| Compound | Space group | System | experimental value | Functional | Remark | Result |
|---|---|---|---|---|---|---|
| InAl4P3As2 | No. 160 | +2.4% (0001) biaxial strain, out-of-plane dimension fixed | - | LDA | - | calculated bandgap energy 1.4 eV |
| Hf4CoCu | No. 12 | +0.75% [010] uniaxial strain | - | PBE | - | average DOS within approximately ±0.2 eV of the Fermi level 0.775 states/eV per atom; spin polarization ratio near the Fermi energy 7.81 %; highest spin magnetic moment among all atomic sites 0.799 Bohr magnetons; ΔE vs. the undeformed cell 0.526 meV atom⁻¹; uniaxial stress σ (positive in tension) 1.154 GPa |
| MgZnSe2 | No. 8 | -2.4% [001] uniaxial strain | - | LDA | - | electron effective mass m* 0.13 m0 |
| Fe2Pt3Ni3 | No. 115 | - | - | PET-OMat-S (machine-learned potential) | - | formation energy per atom -0.2 eV/atom |
| β-InSe | - | - | band gap 1.34 eV (12 K, photoluminescence) | HSEsol | - | calculated bandgap energy 1.0 eV |
| HgMgSeTe | P4/mmm | - | - | PBE | - | formation energy per atom -0.5 eV/atom |
| Pb2Sn8Se5Te5 | No. 8 | -2.4% equibiaxial strain in (001) | - | PET-MAD-S 1.6 (machine-learned potential) | - | ΔE vs. the undeformed cell 6.651 meV atom⁻¹; mean in-plane stress (negative in compression) -1.478 GPa |
| Al2S3 | No. 167 | -1.5% equibiaxial strain in (0001) | unstrained Al2S3 (P61): band gap 4.1 eV | HSE06@PBE | - | calculated lowest direct band-gap energy E_dir 3.520 eV |
| FeCuSbAs | No. 156 | - | - | PBE | - | average DOS within approximately ±0.2 eV of the Fermi level 0.751 states/eV per atom; mean Fermi speed 3.065 10⁵ m/s |
| Cr2NCl | No. 156 | - | - | PBEsol | doubtful | volume per atom 12 Å^3/atom |
| WMo3Te8 | No. 44 | - | - | r2SCAN+rVV10 | - | formation energy per atom -0.2 eV/atom |
| Sr2ZrTiO6 | No. 87 | -1.5% equibiaxial strain in (110) | - | PBE | - | c lattice constant 8.034 Å; density ρ 5.282 g cm⁻³; average nearest-neighbor distance ⟨dNN⟩ 2.103 Å; shortest center-to-vertex distance in the Zr coordination polyhedron 2.068 Å; maximum first-shell bond length around zirconium 2.110 Å; perpendicular strain ε⊥ along the (110) normal 0.970 % |